Simulation summary

1. Ti6CuAgN2 [Pmmn]: DFT-r2SCAN volume 13.7 Å³ per atom
2. monoclinic lithium metaborate [#4]: DFT-HSE06 calculated least direct gap 6.99 eV, density 2.14 g/cm³, energy above competing phases 17 meV/atom [measured: LiBO2 (P21/c): optical gap 7.56 eV (vacuum-UV transmission cutoff), density 2.18 g/cm³]
3. cubic HgO₆Ra₂W [#225]: r2SCANh energy of formation -2.33 eV per atom
4. Sr2CrRuO6 [I4/m]: r2SCAN+U density 5.99 g/cm³, energy above competing phases -60 meV/atom
5. rhombohedral Ce₂Co₃Si [#166]: DFT-PBE energy of formation -0.47 eV per atom
6. orthorhombic ClCo₄O₉P₂ [#31]: r2SCAN+U volume 13.5 Å³ per atom
7. hexagonal BeHf₃Os₃Si₂ [#189], compare: mixture: PBE against the same mixture energy in PBE above the mixture of its competing phases -44 meV per atom
8. cubic H₆NaOsY [#216]: DFT-r2SCAN energy of formation -0.59 eV per atom
9. monoclinic FeNa₂O₆Te [#15]: DFT-r2SCAN volume 12.1 Å³ per atom
10. orthorhombic Cl₂ILa [#63]: DFT-r2SCAN net moment 0.00 μB per atom
11. tetragonal Dy₂GeTe [#141]: DFT-PBE volume 27.5 Å³ per atom
12. hexagonal cesium copper trichloride [#173]: r2SCAN+rVV10 volume 39.9 Å³ per atom [measured: CsCuCl3 (P6122): volume 26.94 Å³/atom (diffraction)]
13. Mn2SiO4 [I-42d]: DFT-HSE06 band gap by HSE06 4.02 eV
14. monoclinic CCo₂FeZn [#12]: DFT-r2SCAN energy of formation 0.10 eV per atom
15. orthorhombic Br₄CrTl₂ [#64]: r2SCAN+rVV10 (remark: the magnetic order is undecided) net moment 0.57 μB per atom
16. cubic InLu₃O [#221]: DFT-PBE volume 20.4 Å³ per atom
17. ThCr2Si2-type As₂BaCo₂: DFT-PBE volume 19.8 Å³ per atom
18. orthorhombic Br₇MnWZn [#20]: r2SCAN+U+rVV10 density 4.95 g/cm³, energy above competing phases 43 meV/atom
19. half-Heusler CdLiSb: DFT-HSE06 calculated least direct gap 0.98 eV
20. hexagonal Ag₃Th₇ [#186], spin polarization neglected: DFT-r2SCAN volume 29.8 Å³ per atom
21. rhombohedral Gd₃CHSe₂ [#160]: DFT-PBE net moment 1.00 μB per atom
22. Cu2ZnSi [I4/mmm], no spin: DFT-r2SCAN density 7.35 g/cm³, cohesive energy 3.43 eV/atom, states at Fermi level 0.34 per eV per atom
23. orthorhombic CoPRu [#62]: DFT (LDA) density 9.57 g/cm³, states at Fermi level 1.07 per eV per atom
24. orthorhombic ordered Sr₀.₅Ca₀.₅O [#59]: r2SCAN+rVV10 density 4.33 g/cm³, energy above competing phases 28 meV/atom, cohesive energy 5.60 eV/atom